revTPSS run on Hf2SnPbO8 (C2) finished: electron band mass = 0.39 m_0
HSE12s run on Zr2Ag2AlGa (P-6m2) (remark: doubtful: the cell and its end members may not have kept one structure) finished: enthalpy of mixing ΔH_mix from the P-6m2 end members ZrAgAl and ZrAgGa = 0.257 meV/atom
r2SCAN+SOC run on MoRuCu (I4mm) finished: calculated bandgap energy = 0.00 eV
GGA-PBEsol run on Zr4AuCu (I422) finished: V/N = 19.5 Å³/atom
HSE run on ScTi2N3 (P-3m1) finished: B_0 = 276 GPa
r²SCAN run on Sr2MgBi2 (Cmc21) (remark: without LO-TO splitting) finished: top zone-centre optical mode = 234 cm-1
r2SCAN+D3(BJ)-ATM run on CaIn2Se4 (I422) (remark: without LO-TO splitting) finished: top zone-centre optical mode = 251 cm-1
HSE run on MgSnS3 (Pnma) finished: calculated bandgap energy = 1.37 eV
r2SCAN+SOC run on Cu2ZrP2 (P-3m1), +3% uniaxial strain parallel to [0001] finished: V/N = 15.6 Å³/atom
HSE run on InGa2As3 (C222) finished: calculated E_g^dir = 0.835 eV
HSEsol run on hcp Ir (remark: doubtful) finished: average Fermi velocity = 6.926 10⁵ m/s
r²SCAN run on Hg4Zn2S3Se3 (P3m1), (0001) in-plane biaxial strain of -2.25% finished: lowest q = 0 optical phonon frequency ν_opt (minus sign if imaginary) = 13.39 cm-1
GGA-PBEsol run on fcc Pt, (111) in-plane biaxial strain of +0.75% finished: V/N = 15.1 Å³/atom [measured: unstrained Pt (Fm-3m): volume = 15.09 Å³/atom (diffraction)]
PET-OMat-S+D3(BJ) (machine-learned potential) run on Ca3Se2Te (P-3m1) finished: B_0 = 48 GPa
HSE run on Ti2AgCuAl2 (P-6m2) finished: lowest q = 0 optical phonon frequency ν_opt (minus sign if imaginary) = 94.21 cm-1
MACE-MPA-0 (machine-learned potential) run on Hf2NbAl (P4/mmm) finished: E_f = -0.24 eV per atom
PET-OMAD-S (machine-learned potential) run on Hg3Zn4Se7 (I-4m2) finished: E_f = -0.46 eV per atom
r²SCAN run on Ga3ScO6 (R-3) finished: low-frequency dielectric constant = 46.4
SevenNet-l3i5 (machine-learned potential) run on YInTe2 (R-3m) finished: lowest q = 0 optical phonon frequency ν_opt (minus sign if imaginary) = 40.21 cm-1
GGA-PBEsol run on ZrNb2W (P4/mmm) finished: Debye temperature (elastic) = 210.2 K
MACE-MPA-0 (machine-learned potential) run on CaMgS2O8 (P-3m1) finished: single-crystal elastic constant C44 = 34.00 GPa, isotropic Poisson ratio (VRH) = 0.312, longitudinal sound speed in the polycrystalline material = 6.269 km s⁻¹, transverse sound velocity v_t of the polycrystalline aggregate = 3.276 km s⁻¹, Debye temperature (elastic) = 465.4 K
PBE0 run on ordered Mg0.4Zn0.6S0.4Se0.6 (R3m) finished: calculated bandgap energy = 3.41 eV
PET-MAD-S 1.6 (machine-learned potential) run on V3MoCu4Al4 (I4mm) finished: E_f = -0.20 eV per atom
GGA-PBEsol run on In4Al2NSb5 (Pm) finished: E_f = 0.05 eV per atom
PBE0-1/3 run on MgSeO (P213) finished: calculated bandgap energy = 3.89 eV
DFT-LDA run on FrCsAt2 (P4/mmm), +1.6% biaxial strain in the (001) plane, other dimensions held finished: calculated E_g^dir = 2.308 eV
HSE run on Na2CsNbO4 (I-42m) finished: lowest q = 0 optical phonon frequency ν_opt (minus sign if imaginary) = 91.40 cm-1
r²SCAN run on MgO (Cmc21) finished: B_0 = 124 GPa [measured: MgO (Fm-3m): bulk modulus = 167 GPa (300 K)]
r²SCAN run on TiNbNi (I4mm) finished: basal-plane resistivity scaling figure of merit (ρ_0λ) = 11.87 10⁻¹⁶ Ω m², c-axis resistivity scaling figure of merit (ρ_0λ) = 14.03 10⁻¹⁶ Ω m²
r²SCAN run on rutile SnO2, shear strain of +2.4% between the [001] and [110] directions (remark: without LO-TO splitting) finished: top zone-centre optical mode = 764 cm-1 [measured: unstrained SnO2 (P42/mnm): highest zone-centre phonon = 781 cm⁻¹ (Raman)]
r²SCAN run on La3FeBi (R3m), (0001) in-plane biaxial strain of -1% finished: lattice constant a = 7.353 Å, cell parameter along the c axis = 9.268 Å, mass per unit volume = 7.823 g/cm³, average nearest-neighbor distance = 2.698 Å, shortest Bi–neighbor distance in the first coordination shell = 3.677 Å, d_max from Bi to its first coordination shell = 3.781 Å
r2SCAN+rVV10 run on Ti2VNi (P4/mmm) finished: V/N = 14.0 Å³/atom